Calculated properties

- CsRb2Au3Bi2 (R-3m): MS0 volume 36.1 Å³ per atom
- L12 TiPd3 (Pm-3m), +1% biaxial strain in the (001) plane: SevenNet-l3i5 (machine-learned potential) lowest optical phonon frequency at Γ (imaginary shown as negative) 33.27 cm-1
- LaAlCO (P63mc): GGA-PBEsol lowest optical phonon frequency at Γ (imaginary shown as negative) 83.73 cm-1, average electronic part of the relative permittivity 8.705, orientation-averaged phonon thermal conductivity at room temperature 8.554 W/(m·K), phonon thermal conductivity perpendicular to the c-axis at room temperature 6.986 W/(m·K), orientation-averaged phonon thermal conductivity at room temperature for isotopically pure material 8.556 W/(m·K), directionally averaged long-wavelength refractive index 2.950
- Be3CdZn3Se7 (R3m): vdW-DF3-opt2 theoretical energy gap 1.18 eV
- ScNiCoIn (F-43m): r²SCAN formation enthalpy -0.38 eV per atom
- BaCu2Sn (R-3m), keeping the BaAu2Sn lattice: GGA-PBEsol ρλ figure of merit for c-axis transport 61.65 10⁻¹⁶ Ω m²
- HfZrMoCu (F-43m), keeping the HfZrMoIr lattice: GGA-PBEsol (remark: without LO-TO splitting) highest optical phonon frequency at Γ 197 cm-1
- platinum(II) sulfide (P42/mmc), shear strain of +0.75% between the [001] and [100] directions: r²SCAN strain energy 0.098 meV atom⁻¹, τ_shear 0.215 GPa
- ordered KLiTe0.75Se0.25 (Pm): PET-OMAD-S (machine-learned potential) G_VRH 13.88 GPa, aggregate Young's modulus Y (VRH) 34.32 GPa, ω_max(Γ) of the simulation cell 309.3 cm-1, ΔH_mix relative to KLiTe (Pnma) and KLiSe (Pnma) 8.272 meV atom⁻¹, VRH Poisson's ratio 0.236, v_L (polycrystal) 3.472 km/s
- Ca4N2ClI (R-3m), +2.4% biaxial strain in the (11-20) plane: DD-RSH-CAM+SOC theoretical minimum direct energy gap 3.487 eV
- Hf2ZrSSe5 (Cm): rVV10 volume 25.4 Å³ per atom
- Y4PSb3 (Cmmm): r²SCAN B_0 69 GPa
- AuSn2 (Pnnm): HSE06 (remark: doubtful: it includes the strain energy of another functional's geometry) formation enthalpy -0.08 eV per atom; vs experiment: AuSn2 (Pbca): formation enthalpy = -10.14 kcal/mol (298.15 K)
- Ni5In (Cmmm): GGA-PBEsol density of states within about 0.2 eV of the Fermi energy 1.356 states/eV per atom, spin polarisation in the vicinity of the Fermi level -50.66 %, G_VRH 75.04 GPa, aggregate Young's modulus Y (VRH) 199.2 GPa, largest atomic spin magnetic moment 0.321 Bohr magnetons, VRH Poisson's ratio 0.328
- CaLiLuIn (F-43m): HSE06 lowest optical phonon frequency at Γ (imaginary shown as negative) 99.28 cm-1
- Sr2GeSe4 (P21/m), on the lattice of Sr2GeS4: HSE06 theoretical energy gap 2.06 eV; vs experiment: unstrained Sr2GeSe4 (Ama2): band gap = 2.0 eV (optical)